Simulation summary

crystal; symmetry; case; method; remark; average volume per atom [Å^3/atom]; expt.
zinc-blende gallium monoarsenide; -; -4.5% uniaxial strain along [111]; GGA-PBE; -; 23.1; unstrained GaAs (F-43m): volume 22.59 Å³/atom (diffraction)
ilmenite-type ZnGeO3; R-3; at 4.5 GPa; rigid-ion Morse (force field); -; 9.5; -
tetragonal lead aluminum zirconium oxide PbAl₂ZrO₆; I4̄2m, No. 121; -; rSCAN; -; 10.3; -
hexagonal LiInSn intermetallic; P6₃/mmc, No. 194; -; PET-OMAD-S (machine-learned potential); -; 23.0; LiInSn (F-43m): volume 24.80 Å³/atom (diffraction)
cubic LiMg₂Pt intermetallic; Fm3̄m, No. 225; +0.5% biaxial strain in the (001) plane; GGA-PBE; -; 16.8; -
tetragonal MnFeCo₃Ni₃ intermetallic; P4̄m2, No. 115; -3% biaxial strain in the (001) plane; SevenNet-l3i5 (machine-learned potential); -; 10.7; -
orthorhombic Ga₂PAs; Pmn2₁, No. 31; -; r2SCAN+rVV10; -; 21.3; -
Al2TaNbO8; P2; -; GGA-PBE; -; 10.3; -
alpha-quartz germanium(IV) oxide; -; -; LAK; -; 13.7; volume 13.53 Å³/atom (diffraction)
MgZrOs2C4; P4mm; -; CHGNet 0.3.0 (machine-learned potential); -; 12.2; -
Cd5ZnO6; P-3m1; -; CHGNet 0.3.0 (machine-learned potential); -; 13.0; -
NiCu; C2/m; +2.4% uniaxial strain along [010]; CHGNet 0.3.0 (machine-learned potential); -; 11.3; -
fluorite calcium difluoride; -; -; SevenNet-0 (machine-learned potential); -; 14.0; volume 13.59 Å³/atom (298 K, diffraction)
cubic titanium orthosilicate; F4̄3m, No. 216; -0.75% biaxial strain in the (001) plane; LDA+U; -; 20.5; -
MoPtSe4; C2/m; -; GFN1-xTB (tight binding); doubtful: it relaxed to a cell whose proportions differ from the given one's by over 8%; 19.6; -
orthorhombic dipotassium trisulfide; Cmc2₁, No. 36; +1.5% biaxial strain in the (001) plane; GGA-PBEsol; -; 26.6; unstrained K2S3 (Cmc21): volume 27.08 Å³/atom (diffraction)
trigonal lithium magnesium gallium germanide LiMgGa₂Ge₂; P3m1, No. 156; -; MACE-MPA-0 (machine-learned potential); -; 18.8; -
cubic Na₂InPb intermetallic; F4̄3m, No. 216; -; SevenNet-l3i5 (machine-learned potential); -; 28.2; -
vacancy-ordered double perovskite cesium hexachloroplatinate(IV); -; -; GGA-PBE; -; 30.1; volume 29.41 Å³/atom (diffraction)
BaH2GeO4; I-42d; at 6 GPa; GGA-PBEsol; -; 11.8; -
orthorhombic zirconium niobium silicide ZrNbSi₂; Pmmm, No. 47; -; PET-OMAD-S (machine-learned potential); -; 16.5; -
CrWHfN3; P3m1; -; GGA-PBEsol; not the ground state; 9.9; -
trigonal cadmium zinc selenide CdZnSe₂; P3m1, No. 156; +0.5% uniaxial strain along [0001]; PET-MAD-S 1.6 (machine-learned potential); -; 25.8; -
γ-dimagnesium silicate; -; -; PET-OMat-S (machine-learned potential); -; 9.7; volume 9.36 Å³/atom (diffraction)